Calculated properties

- cubic ZnTe: PET-MAD-S 1.6 (machine-learned potential) volume per atom 28.5 Å3/atom [measured: volume 28.22 Å³/atom (diffraction)]
- OsPtO$_{4}$ (Cmmm), neutral native O interstitial ($\mathrm{O_{i}}$), supercell of 24 atoms: DFT-PBE DOS within ~0.4 eV of E$_{F}$ 0.504 states/eV per atom